{"formula": "PbZrO3", "sg": "Pnma", "xc": "HSE06", "calculated VBM–CBM gap [eV]": 3.16}
{"formula": "TmPt4In", "sg": "F-43m", "xc": "r2SCAN", "average volume per atom [Å3/atom]": 18.0}
{"formula": "Li2SnSiS4", "sg": "I-42m", "xc": "HSE06", "calculated VBM–CBM gap [eV]": 2.56}
{"formula": "Li2SrGe2", "sg": "I4/mmm", "xc": "r2SCAN", "calculated VBM–CBM gap [eV]": 0.00}
{"formula": "matlockite-type SrIF", "xc": "r²SCAN+rVV10", "ΔEf [eV atom⁻¹]": -3.17}
{"formula": "orthorhombic CaMnO3", "xc": "r²SCAN+U", "largest local moment [μ_B]": 2.53, "magnetization [T]": 0.00, "min(E_non-FM) − EFM [meV per magnetic atom]": -19.9, "lab value": "ordered moment = 2.7 μB (perovskite, for Mn, 97% of Mn as Mn4+)"}
{"formula": "BaC6", "sg": "P63/mmc", "xc": "r2SCAN", "B0 [GPa]": 145}
{"formula": "BeF2", "sg": "I-43m", "xc": "r2SCAN", "calculated density [g/cc]": 1.63, "energy relative to the most stable decomposition products [meV atom⁻¹]": 15, "cohesive energy [eV atom⁻¹]": 5.34, "lab value": "BeF2 (amorphous): density = 1.986 g/cm³ (298 K); BeF2 (phase not stated): cohesive energy = 5.187 eV per atom"}
{"formula": "SrGaTaO5", "sg": "C2/c", "xc": "r2SCAN", "average volume per atom [Å3/atom]": 13.6}
{"formula": "Ti2Fe3SbTe", "sg": "Fd-3m", "xc": "PBEsol", "average volume per atom [Å3/atom]": 14.8}
{"formula": "Mg3Hf2Ta2S8", "sg": "Cm", "xc": "r2SCAN", "shear modulus μ [GPa]": 73, "Young's modulus (Y) [GPa]": 178}
{"formula": "La4Gd2Pb2C", "sg": "I4/mmm", "xc": "PBEsol", "calculated density [g/cc]": 8.70, "DOS at EF [per eV per atom]": 0.96}
{"formula": "Ni2ZnB", "sg": "P21/m", "xc": "r2SCAN", "calculated density [g/cc]": 8.08, "energy relative to the most stable decomposition products [meV atom⁻¹]": 9, "cohesive energy [eV atom⁻¹]": 4.52, "DOS at EF [per eV per atom]": 0.28}
{"formula": "NaScO2", "sg": "I41/amd", "xc": "HSE06", "average volume per atom [Å3/atom]": 11.3, "lab value": "NaScO2 (R-3m): volume = 11.77 Å³/atom (diffraction)"}
{"formula": "cubic Laves phase ScNi2", "xc": "r2SCAN", "shear modulus μ [GPa]": 67, "Young's modulus (Y) [GPa]": 177}
{"formula": "LuCu3Se3", "sg": "R-3", "xc": "r2SCAN", "average volume per atom [Å3/atom]": 19.2}
{"formula": "Cr2VO6", "sg": "Cmcm", "xc": "r²SCAN+U", "remark": "the magnetic order is undecided", "largest local moment [μ_B]": 2.38, "magnetization [T]": 0.00, "min(E_non-FM) − EFM [meV per magnetic atom]": -4}
{"formula": "Sr2Cu2O5", "sg": "Pmma", "xc": "r2SCAN", "magnetic moment [μ_B/atom]": 0.00}
{"formula": "ScW2Re3B4", "sg": "Pmmm", "xc": "r2SCAN", "ΔEf [eV atom⁻¹]": -0.37}
{"formula": "Bi2PdO4", "sg": "I4mm", "xc": "r²SCAN+rVV10", "magnetic moment [μ_B/atom]": 0.00}
{"formula": "thortveitite-type Y2Si2O7", "xc": "HSE06", "ΔEf [eV atom⁻¹]": -3.38}
{"formula": "LiAuF6", "sg": "P63/m", "xc": "r2SCAN", "calculated density [g/cc]": 5.26, "energy relative to the most stable decomposition products [meV atom⁻¹]": 27, "cohesive energy [eV atom⁻¹]": 2.89}
{"formula": "LiWIr2", "sg": "Fm-3m", "xc": "r2SCAN", "largest local moment [μ_B]": 0.30, "magnetization [T]": 0.15, "absolute spin polarisation at the Fermi level [%]": 51, "min(E_non-FM) − EFM [meV per magnetic atom]": 4.7}
{"formula": "TcO3", "sg": "Pm-3m", "xc": "r2SCAN", "magnetic moment [μ_B/atom]": 0.00}